## β-indium monoselenide
PBE+D3(BJ) results
volume: 29.5 Å^3/atom

## K5Cl4I in R-3m, at 4 GPa
vdW-DF-cx results
volume: 28.5 Å^3/atom

## AuInSn in Amm2, -2% uniaxial strain along [001]
PET-OMAD-S (machine-learned potential) results
volume: 23.9 Å^3/atom

## monoclinic Co<sub>3</sub>NiSb<sub>2</sub>As<sub>6</sub> in P2/m
DFT (PBE) results
volume: 17.2 Å^3/atom

## rhombohedral Zr<sub>2</sub>NP in R-3m
PET-OMat-S (machine-learned potential) results
volume: 15.2 Å^3/atom

## α-zirconium nitride chloride
MACE-MPA-0+D3(BJ) (machine-learned potential) results
volume: 20.2 Å^3/atom
experimental value: ZrNCl (R-3m): volume = 17.29 Å³/atom (diffraction)

## Ti3Bi in P63/mmc
PET-OMAD-S (machine-learned potential) results
volume: 18.0 Å^3/atom

## Ti5AlI2 in I4/mmm, -1% uniaxial strain along [001]
PBE+D3(BJ) results
volume: 20.9 Å^3/atom

## monoclinic Al<sub>4</sub>SiO<sub>8</sub> in C2/m, at 1.5 GPa
DFT (PBEsol) results
volume: 9.5 Å^3/atom

## trigonal MnFeNi in P3m1, uniaxially strained by -1.5% along [0001]
DFT (PBEsol) results
volume: 10.1 Å^3/atom

## rhombohedral GeSi<sub>4</sub>C<sub>5</sub> in R3m, at 3 GPa
rev-vdW-DF2 results
volume: 10.6 Å^3/atom

## tetragonal KSrNb<sub>2</sub>O<sub>6</sub> in P4/mmm
MACE-MPA-0 (machine-learned potential) results
volume: 13.5 Å^3/atom